Calculated properties

Calculations on wurtzite aluminum nitride (No. 186) (uniaxially strained by -0.5% along [0001]) with PBEsol yield an average volume per atom of 10.4 Å^3/atom. When unstrained AlN (P63mc) is measured, the volume is 10.43 Å³/atom (diffraction).

With PBEsol, we obtain for orthorhombic ordered Hf0.5Zr0.5O2 (No. 65) ((001) plane strained biaxially by +1.5%) a longest Hf–neighbour distance in the first coordination sphere of 2.103 Å and a relative change in the (001) interplanar spacing of -0.918 %.

With rigid-ion Morse (force field), we obtain for orthorhombic ordered Ge0.5Si0.5O2 (No. 44) (under an applied pressure of 2.5 GPa) an average volume per atom of 18.6 Å^3/atom.

With MACE-MPA-0 (machine-learned potential), we obtain for TaMo5N6 (C2/m) an average volume per atom of 10.2 Å^3/atom.

With SCAN, we obtain for cubic ordered Mg2Sn0.5Si0.5O4 (No. 216) (remark: doubtful) a hole effective mass (harmonic mean over directions) of 3.485 m₀.

With SevenNet-l3i5 (machine-learned potential), we obtain for trigonal ordered CuIn0.5Al0.5O2 (No. 164) a bulk modulus B of 148 GPa.

Calculations on a sheet of ZrCl2 with r2SCAN yield an E_vac − E_CBM of 3.96 eV.

Calculations on rhombohedral ordered Ge1.5Sn1.5N4 (No. 166) with rSCAN yield a hole effective mass (harmonic mean over directions) of 0.702 m₀.

With MACE-MPA-0 (machine-learned potential), we obtain for monoclinic PdPt3Ge2Si2 (No. 6) an average volume per atom of 15.9 Å^3/atom.

With PBEsol, we obtain for orthorhombic Y2Sc3N5 (No. 71) a ΔE_f of -1.96 eV per atom.

Calculations on an ultrathin sheet of ordered SnS0.75Se0.25 (+1.5% in-plane biaxial strain) with PBEsol (remark: doubtful) yield an ionization energy of 4.39 eV.

With PET-MAD-S 1.6+D3(BJ) (machine-learned potential), we obtain for orthorhombic ordered W0.75Mo0.25SeTe (No. 25) an average volume per atom of 23.4 Å^3/atom.

Calculations on tetragonal nitinol (TiNi) (No. 129) with vdW-DF2 (remark: doubtful: it includes the strain energy of another functional's geometry) yield a ΔE_f of -0.27 eV per atom. In the lab, TiNi (CsCl type, Pm-3m) shows a formation enthalpy of -15.9 kcal/mol (298 K).

With PBE, we obtain for Zn (P6/mmm) a theoretical energy band gap of 0.00 eV. When Zn (P63/mmc) is measured, the band gap is 0 eV (a metal, no gap).

With PBE, we obtain for trigonal Pb2HfSnTe6 (No. 164) (under an applied pressure of 3 GPa) a unit-cell edge length c of 5.845 Å, a D_calc of 8.111 g/cm3 and an average distance from the Pb site to its 12 nearest neighbors of 3.688 Å.

With r2SCAN, we obtain for rhombohedral yttrium orthoaluminate (YAlO3) (No. 155) ((0001) plane strained biaxially by +1%) a relative change in the (0001) interplanar spacing of -1.016 %.

Calculations on AlCu (Pm-3m) with MACE-MPA-0 (machine-learned potential) yield an energy relative to the C2/m phase of 61.49 meV per atom.

With PBE, we obtain for tetragonal RhPtTi2 (No. 123) an electronic density of states near the Fermi level (within about 0.2 eV) of 1.180 states/eV per atom and an average v_F of 3.468 10⁵ m/s.

With HSE06@PBE, we obtain for trigonal ordered Mg0.25Cd0.25Zn0.5Se (No. 156) a theoretical energy band gap of 1.97 eV.

With WC, we obtain for TaO2Br (P42/mmc) (at 4.5 GPa) an average volume per atom of 19.8 Å^3/atom.

With r2SCAN, we obtain for tetragonal NbV4Si3 (No. 140) a D_calc of 5.819 g/cm3, a mean distance to the closest neighbouring atom of 2.453 Å, a unit-cell edge length a of 9.497 Å, a unit-cell edge length c of 4.820 Å and an average distance from the Nb site to its 6 nearest neighbors of 2.557 Å.

Calculations on In2GaP2As (P3m1) with LDA yield a ΔE_f of -0.22 eV per atom.

Calculations on tetragonal Ni2AlFe (No. 123) with PBE yield an electronic density of states near the Fermi level (within about 0.2 eV) of 0.790 states/eV per atom, an average v_F of 3.161 10⁵ m/s, a spin polarization near E_F of -51.88 % and a highest spin moment of any atom of 2.765 μ_B.

With revPBE, we obtain for monoclinic V4Pd2AlBi (No. 8) an electronic density of states near the Fermi level (within about 0.2 eV) of 0.990 states/eV per atom.

With PBE, we obtain for PbSn3S4 (R-3m) (at 4.5 GPa) a unit-cell edge length a of 4.062 Å, a unit-cell edge length c of 39.83 Å, a D_calc of 6.053 g/cm3, a mean distance to the closest neighbouring atom of 2.863 Å, a shortest Pb nearest-neighbour distance of 2.925 Å and a longest Pb–neighbour distance in the first coordination sphere of 2.925 Å.

Calculations on orthorhombic calcium fluoride (uniaxially strained by -2% along [010]) with PBEsol yield a m_e* of 0.55 m₀.

With PBEsol, we obtain for cubic SrTiO3 (Pm-3m) (-4.5% biaxial strain in the (111) plane, other dimensions held) a m_e* of 0.48 m₀. Experimentally, SrTiO3 (Pm-3m) has an electron mass of 1.8 mₑ (roughly, a density-of-states mass, at light doping, below 9 K, from the electronic specific heat, on Nb-doped single crystals).

Calculations on monoclinic ordered Hf0.75Ti0.25S2 (No. 10) (lattice parameters set to Hf3ZrS8 values) with WC yield a theoretical energy band gap of 0.39 eV.

With PBE, we obtain for rhombohedral ScInO3 (No. 155) (+3% (0001) biaxial strain, out-of-plane dimension fixed) an elastic strain energy of 27.42 meV per atom and a ⟨σ_∥⟩ (tension positive) of 10.66 GPa.

With PBE0, we obtain for trigonal ordered Ga0.5In0.5P (No. 156) a theoretical direct gap E_g,dir of 2.311 eV. Experimentally, Ga0.5In0.5P (alloy, F-43m) has a band gap of 1.9 eV (298 K, direct, random alloy (disordered Ga/In)).

With PBEsol, we obtain for monoclinic PbGe3Se4 (No. 8) ((010) plane strained biaxially by +2%) an average volume per atom of 24.3 Å^3/atom.

Calculations on MgZn5S3Se3 (P3m1) with PET-MAD-S 1.6 (machine-learned potential) yield a second-order elastic constant C44 of 24.01 GPa, a Hill-averaged Poisson ratio of 0.307, an aggregate compressional wave velocity V_P of 4.850 km/s, a polycrystalline transverse sound velocity of 2.561 km/s and an elastic-constant Debye temperature T_D of 305.7 K.